Calculated properties

Formula  Symmetry  Case  observed  Theory  Remark  Volume [Å³/atom]
ordered In0.5Al0.5N  P3m1  -1% (11-20) biaxial strain  -  OFR2  -  12.8
Li3CeBi2  P-3m1  -  volume 23.63 Å³/atom (200 K, diffraction)  HISS  -  24.0
lanthanum silver cadmium phosphide LaAgCdP2  P3m1  -  -  DFT (r2SCAN)  -  22.5
rubidium indium scandium sulfide Rb2InScS4  P-3m1  -  -  r²SCAN-L  -  24.6
ordered Mo2Si0.75Ge0.25  P422  -  -  DFT (PBEsol)  -  14.4
sodium lanthanum niobium oxide NaLa2NbO6  R3  -  -  MACE-MPA-0 (machine-learned potential)  -  15.1
K3H2F  Immm  pressure: 1.5 GPa  -  hybrid DFT (HSE06)  -  19.9
SnGeSSe  Cm  -  -  DFT (PBEsol)  doubtful: it relaxed to a cell whose proportions differ from the given one's by over 8%  22.7
Al2ZrO5  Cmcm  -1% biaxial strain in the (001) plane  -  DFT (PBEsol)  -  11.0
Li2YO6I  R-3  pressure: 16 GPa  -  SevenNet-0+D3(BJ) (machine-learned potential)  -  10.4
La-Au-Pb compound LaAu2Pb2  I4/mmm  -  -  WC  -  26.2
Sb3Se2  R-3m  -  -  hybrid DFT (HSE06)  -  27.8